Calculated properties

r2SCAN+D3(BJ) predicts that TeAs2 (space group #164) (uniaxial strain ∥ [1-100]: -0.75%) has a cell volume per atom of 24.7 Å^3/atom.
DFT (LDA) gives rocksalt indium arsenide (P = 1 GPa) a cell volume per atom of 21.6 Å^3/atom. When InAs (F-43m) at ambient pressure is measured, the volume is 27.79 Å³/atom (diffraction).
DFT-HSE06 predicts that Cs3TlF4 (space group R3m) has a cell volume per atom of 27.4 Å^3/atom.
PET-OMAD-S (machine-learned potential) gives scheelite strontium tungstate (space group #88) (-2.4% isotropic strain within the (110) plane) a cell volume per atom of 14.0 Å^3/atom.
DFT-PBEsol gives Mn4GaC2As (space group P-6m2) (at 4.5 GPa) a cell volume per atom of 10.5 Å^3/atom.
DFT-r2SCAN predicts that the V-Co-Sn compound V2CoSn (space group #71) has a cell volume per atom of 14.0 Å^3/atom.
LAK predicts that InAlB2As4 (space group #121) has a cell volume per atom of 19.9 Å^3/atom.
DFT-HSE06 gives ordered Mg0.25Cd0.75O (space group #47) (+1.5% isotropic strain within the (001) plane) a cell volume per atom of 12.5 Å^3/atom.
SevenNet-0 (machine-learned potential) predicts that YNiCu (space group Pmma) (-1% biaxial strain in the (100) plane) (remark: doubtful: it relaxed to a cell whose proportions differ from the given one's by over 8%) has a cell volume per atom of 17.3 Å^3/atom.
DFT-r2SCAN predicts that In2Ga2BAs5 (space group Cm) has a cell volume per atom of 22.8 Å^3/atom.
DFT-PBEsol gives LiNbS2 (lithium niobium sulfide) (space group #187) a cell volume per atom of 15.8 Å^3/atom. In the lab, LiNbS2 (P63/mmc) shows a volume of 15.49 Å³/atom (diffraction).
rev-vdW-DF2 predicts that WTiMo2Te8 (tungsten titanium molybdenum telluride) (space group #44) has a cell volume per atom of 25.6 Å^3/atom.
PET-OMAD-S (machine-learned potential) predicts that stannite Cu2HgSnS4 has a cell volume per atom of 20.8 Å^3/atom.
DFT-HSE06 predicts that Mg2Zn2SeTe3 (space group #115) has a cell volume per atom of 29.6 Å^3/atom.
DFT-PBEsol predicts that Ba2CuF6 (barium copper fluoride) (space group #139) (remark: doubtful) has a cell volume per atom of 14.7 Å^3/atom. As measured, Ba2CuF6 (Cmce) has a volume of 15.09 Å³/atom (diffraction).
MACE-MPA-0 (machine-learned potential) predicts that PbCrF6 (lead chromium fluoride) (space group #87) (remark: doubtful) has a cell volume per atom of 20.7 Å^3/atom.
DFT-PBEsol gives tetragonal thallium indium ditelluride (-3% isotropic strain within the (100) plane) a cell volume per atom of 30.4 Å^3/atom. Experimentally, unstrained TlInTe2 (I4/mcm) has a volume of 32.28 Å³/atom (diffraction).
DFT-PBEsol gives Na2MnSiSe4 (space group #81) (-0.5% isotropic strain within the (100) plane) a cell volume per atom of 25.3 Å^3/atom.
rigid-ion Morse (force field) predicts that BaAl2ZrO6 (space group P4/mmm) has a cell volume per atom of 10.6 Å^3/atom.
DFT-HSE06 predicts that CsLaCdTe3 (cesium lanthanum cadmium telluride) (space group #63) has a cell volume per atom of 41.3 Å^3/atom. Experimentally, it has a volume of 39.28 Å³/atom (293 K, diffraction).
SCAN gives hexagonal close-packed titanium a cell volume per atom of 17.2 Å^3/atom. Measurements on it find a volume of 17.66 Å³/atom (diffraction).
DFT-PBEsol gives the V-W-Cr compound V5W2Cr (space group #139) (P = 6 GPa) a cell volume per atom of 13.0 Å^3/atom.
DFT-r2SCAN predicts that gallium(II) sulfide (space group #194) (wurtzite-type initial configuration) has a cell volume per atom of 21.3 Å^3/atom.
r2SCAN+SOC gives antiperovskite Ba3SnO (space group #221) (P = 6 GPa) a cell volume per atom of 29.1 Å^3/atom. In the lab, Ba3SnO (Pm-3m) at ambient pressure shows a volume of 32.34 Å³/atom (diffraction).
DFT-r2SCAN predicts that Cd3Hg2STe4 (space group #160) has a cell volume per atom of 33.3 Å^3/atom.
DFT-PBEsol predicts that the W-Mn-In compound WMn2In (space group #123) has a cell volume per atom of 14.0 Å^3/atom.
DFT-r2SCAN gives Ga4B2N4AsP (space group #8) a cell volume per atom of 11.9 Å^3/atom.
MACE-MPA-0+D3(BJ) (machine-learned potential) predicts that MgSn5O6 (magnesium tin oxide) (space group #99) (+2% isotropic strain within the (001) plane) has a cell volume per atom of 18.0 Å^3/atom.
MACE-MPA-0 (machine-learned potential) gives Fe2CrCSn (space group #123) (+1% isotropic strain within the (001) plane) a cell volume per atom of 12.1 Å^3/atom.
SCAN+rVV10 gives Co3Cu5 (space group P4/mmm) a cell volume per atom of 11.0 Å^3/atom.
PET-MAD-S 1.6 (machine-learned potential) predicts that Pt2PbGe2 (space group P63/mmc) has a cell volume per atom of 19.8 Å^3/atom.
PET-OMat-S+D3(BJ) (machine-learned potential) gives beta-krypton difluoride (remark: doubtful: it relaxed to a cell whose proportions differ from the given one's by over 8%) a cell volume per atom of 20.7 Å^3/atom.